Computed values

## hexagonal Mo1 S6 Sn1 Ta2 [P6₃22]
r²SCAN+rVV10 results
formation enthalpy: -1.1 eV per atom

## Rb2ZnPdF6 [I4/m]
r²SCAN+rVV10 results
formation enthalpy: -2.5 eV per atom

## cubic Au2 In1 Ti1 [Fm-3m]
DFT-r2SCAN results
formation enthalpy: -0.3 eV per atom

## monoclinic Cu7 O8 Rh2 [C2/m]
DFT-r2SCAN results
formation enthalpy: -0.7 eV per atom

## rhombohedral manganese(I) fluoride [R-3m]
DFT-HSE06 results
formation enthalpy: -2.0 eV per atom

## LuCu5S4 [Pmc21]
DFT-r2SCAN results
formation enthalpy: -0.7 eV per atom

## Ruddlesden-Popper distrontium titanate
r²SCAN+rVV10 results
formation enthalpy: -3.4 eV per atom
measured: formation enthalpy -2288 kJ/mol (298 K, Kubaschewski's thermochemical tables)

## orthorhombic Ca2 Mn2 O5 [Pbam]
DFT-r2SCAN results
formation enthalpy: -2.6 eV per atom

## monoclinic Lu1 Mg1 O6 V2 [P2₁]
r²SCAN+U results
formation enthalpy: -3.0 eV per atom

## monoclinic Li1 Mn1 Ni2 O4 [P2/c]
r²SCAN+U results
formation enthalpy: -1.6 eV per atom

## LuIr2Be3 [P6/mmm]
DFT-r2SCAN results
formation enthalpy: -0.6 eV per atom

## rhombohedral Br6 Cs2 Li1 Sc1 [R-3m]
DFT-r2SCAN results
formation enthalpy: -2.0 eV per atom

## orthorhombic As3 Ce1 Co5 [Cmcm]
DFT-PBE results
formation enthalpy: -0.5 eV per atom

## α-lithium azide
DFT-PBE results
formation enthalpy: -0.1 eV per atom
measured: formation enthalpy 10.8 kJ/mol (298 K)

## tetragonal cobalt metaborate [I-4]
DFT-r2SCAN results
formation enthalpy: -2.1 eV per atom

## orthorhombic B1 Sc2 Si2 [Cmcm]
DFT-r2SCAN results
formation enthalpy: -0.7 eV per atom